Simulation summary

Formula, Space group, Case, Theory, Remark, ω_max(Γ) [cm⁻¹], expt.
CdHgSeTe, P-6m2, -, rVV10, without LO-TO splitting, 144, -
Nb2W3Mo4, P-3m1, "(0001)-plane biaxial strain: +1%, cell clamped out of plane", PET-MAD-S 1.6 (machine-learned potential), without LO-TO splitting, 214, -
Pb2SeTe, R-3m, -, PET-OMat-S (machine-learned potential), without LO-TO splitting, 134, -
Rb4MgP2, R-3m, at the lattice parameters of Rb4CdP2, HSEsol, without LO-TO splitting, 481, -
Pt5Au, P4/mmm, -, PBEsol, without LO-TO splitting, 191, -
Na4H2ClBr, P2/m, pressure: 6 GPa, HSE06, without LO-TO splitting, 836, -
MoPt3Al2, P4/mmm, on the lattice of MoRh3Al2, HSE06, without LO-TO splitting, 385, -
Cs3Cd2Cl7, I4/mmm, -, PBEsol, without LO-TO splitting, 230, -
CaF2, Fm-3m, +3% biaxial strain in the (110) plane, PBEsol, without LO-TO splitting, 314, "unstrained CaF2 (fluorite, Fm-3m): highest zone-centre phonon 320 cm⁻¹ (Raman spectroscopy)"
Mg2Pb2SnS5, R3m, -, r2SCAN, without LO-TO splitting, 325, -
VTiSiC3, P3m1, at 6 GPa, HSE06, without LO-TO splitting, 838, -
ZnIn2, I4/mcm, -, WC, without LO-TO splitting, 191, -
BaAgSeF, P4/nmm, "ε_[100] = +1%, uniaxial", HSE06, without LO-TO splitting, 260, -
RuNiCu, I4mm, -, SevenNet-0 (machine-learned potential), without LO-TO splitting, 239, -
A15 V3Ir, Pm-3n, "uniaxially strained by +3% along [001], zero transverse strain", SevenNet-0 (machine-learned potential), without LO-TO splitting, 187, -
Sc2ZrN3, I4/mmm, -, r2SCAN, without LO-TO splitting, 585, -
Zn2SeTe, P3m1, pressure: 0.5 GPa, PET-MAD-S 1.6 (machine-learned potential), without LO-TO splitting, 237, -
Cs2BaCaZnSe4, Cm, +1% isotropic strain within the (010) plane, PBEsol, without LO-TO splitting, 257, -
Cu3InAl2, P4/mmm, -, HSE06, without LO-TO splitting, 285, -
CdMg2Zn2Se5, R3m, -, r2SCAN, without LO-TO splitting, 331, -
CdScAsS, R3m, -, PET-MAD-S 1.6 (machine-learned potential), without LO-TO splitting, 340, -
Ni3Sn, P63/mmc, +1.6% isotropic strain within the (10-10) plane, r2SCAN, without LO-TO splitting, 262, -
RbKSe6, C2/m, -, PBEsol, without LO-TO splitting, 354, -
LiHgBiF6, P3, "ε_[0001] = +0.5%, uniaxial", PBEsol, without LO-TO splitting, 405, -
SrMg2H6, P-31m, -1.5% isotropic strain within the (11-20) plane, r2SCAN, without LO-TO splitting, 1371, -
PbSnO3, R-3, -, PBEsol, without LO-TO splitting, 610, -
Pd5Si, R32, -, PET-OMat-S (machine-learned potential), without LO-TO splitting, 221, -
InBNP, P3m1, pressure: 5 GPa, r2SCAN, without LO-TO splitting, 945, -
NbIr3, P63/mmc, -, r2SCAN, without LO-TO splitting, 216, -
Nb3CuAu2Zn6, Cmmm, "ε_[010] = -1.2%, uniaxial", CHGNet 0.3.0 (machine-learned potential), without LO-TO splitting, 185, -
Sc4HfTiIr6, C2/m, -0.5% isotropic strain within the (100) plane, r2SCAN, without LO-TO splitting, 297, -
LaNbS4, P2/c, -, HSE06, without LO-TO splitting, 430, -